Simulation summary

Within LDA, Ge6SeTe5 (Cm) ((001) plane strained biaxially by +1%) is found to have a volume per atom of 26 Å³ per atom. SrDy2MnO5 (P4/mbm) was studied in PBE+U, where its volume per atom equals 13 Å³ per atom. HfIrSi (P-62m) was studied in LDA, where its volume per atom equals 15 Å³ per atom. ordered NbAs0.5P0.5 (Pc) ((001) plane strained biaxially by -1.5%) was studied in MACE-MPA-0 (machine-learned potential), where its volume per atom equals 16 Å³ per atom. Within PET-OMat-S (machine-learned potential), ordered Sc0.25In0.25Al0.25Ga0.25N (P2/m) is found to have a volume per atom of 11 Å³ per atom. Within MACE-MPA-0 (machine-learned potential), FeCoPt (C2/m) ((100) plane strained biaxially by +1%) is found to have a volume per atom of 13 Å³ per atom. Within PET-OMat-S (machine-learned potential), Pb3C2Ge (I-4m2) is found to have a volume per atom of 24 Å³ per atom. In2AlPAs2 (I-4m2) was studied in PBE+D3(BJ), where its volume per atom equals 25 Å³ per atom. Within MACE-MPA-0 (machine-learned potential), ordered Ba0.5Sr0.5ZrO3 (P4/mmm) (uniaxially strained by +1.6% along [100]) is found to have a volume per atom of 15 Å³ per atom. W2MoO9 (P-3m1) ((0001) plane strained biaxially by +1%) was studied in PET-OMat-S (machine-learned potential), where its volume per atom equals 14 Å³ per atom. ZrGeO4 (Cmmm) was studied in rigid-ion Morse (force field), where its volume per atom equals 11 Å³ per atom. In the lab, ZrGeO4 (I41/a) shows a volume of 10.41 Å³/atom (diffraction). ZrNbN2 (P3m1) was studied in WC, where its volume per atom equals 14 Å³ per atom. Within PET-OMat-S (machine-learned potential), vacancy-ordered double perovskite Cs2PbCl6 (at 1.5 gigapascals) is found to have a volume per atom of 31 Å³ per atom. As measured, Cs2PbCl6 (Fm-3m) at ambient pressure has a volume of 31.38 Å³/atom (diffraction). Within SevenNet-l3i5+D3(BJ) (machine-learned potential), 3R-WS2 ((10-10) plane strained biaxially by -2%) is found to have a volume per atom of 17 Å³ per atom. In experiments on unstrained WS2 (R3m), the volume is 17.74 Å³/atom (diffraction). zinc-blende SiGe (F-43m) was studied in r2SCAN, where its volume per atom equals 21 Å³ per atom. Y2CdS4 thiospinel ((001) plane strained biaxially by -1.5%) was studied in PBEsol, where its volume per atom equals 24 Å³ per atom. Within CHGNet 0.3.0 (machine-learned potential), GeSi2O6 (C2) (-1.5% biaxial strain in the (001) plane) is found to have a volume per atom of 14 Å³ per atom. Cd2ZnS2Se (I-4m2) was studied in PET-OMat-S (machine-learned potential), where its volume per atom equals 25 Å³ per atom. Within r2SCAN, Nb2CN (P4/mmm) (uniaxially strained by +1.5% along [100]) is found to have a volume per atom of 11 Å³ per atom. Within PET-OMat-S (machine-learned potential), Sn2Si4C5Ge (Pm) (uniaxially strained by -1% along [100]) is found to have a volume per atom of 14 Å³ per atom. Within PBE, BaZnSe2 (P3m1) (at 1 gigapascals) is found to have a volume per atom of 33 Å³ per atom. cubic RbGeBr3 (Pm-3m) was studied in r2SCAN, where its volume per atom equals 33 Å³ per atom. As measured, RbGeBr3 (Pna21) has a volume of 34.80 Å³/atom (diffraction). matlockite (PbFCl) (P4/nmm) was studied in PBE, where its volume per atom equals 21 Å³ per atom. In experiments on it, the volume is 20.31 Å³/atom (diffraction). MnCo2 (P-3m1) (at 5 gigapascals) was studied in LDA, where its volume per atom equals 10 Å³ per atom. Within GFN1-xTB (tight binding), AlB5N6 (P-62m) ((0001) plane strained biaxially by +4.5%) is found to have a volume per atom of 11 Å³ per atom. wurtzite GaP (P6_3mc) was studied in LDA, where its volume per atom equals 20 Å³ per atom. Experimentally, GaP (F-43m) has a volume of 20.24 Å³/atom (diffraction). Within r2SCAN, ordered Ge0.5Si2.5N4 (Pm) is found to have a volume per atom of 11 Å³ per atom. ordered MoS0.25Se1.5Te0.25 (Pm) was studied in SevenNet-l3i5+D3(BJ) (machine-learned potential), where its volume per atom equals 20 Å³ per atom. Within PBE, CrWN2 (Pmm2) is found to have a volume per atom of 9 Å³ per atom. ordered In0.5Ga0.5Se (P6_3mc) was studied in PBE+D3, where its volume per atom equals 28 Å³ per atom. Within PBE, Cs4BiTaCl12 (R-3m) ((0001) plane strained biaxially by -1%) is found to have a volume per atom of 37 Å³ per atom. Within PBE, InCrO3 (R3c) (-2% biaxial strain in the (11-20) plane) is found to have a volume per atom of 11 Å³ per atom.